Computed values

| crystal | symmetry | method | result | observed |
|---|---|---|---|---|
| wurtzite MnTe | - | r²SCAN+rVV10 | formation energy -0.5 eV per atom | MnTe (P63/mmc): formation enthalpy = -111.3 kJ/mol (powder, 298 K, calorimetry) |
| iron chromium fluoride FeCrF7 | Imma, no. 74 | r²SCAN+U | crystallographic density Dx 3.23 g/cm^3; energy relative to competing phases 27 meV per atom | - |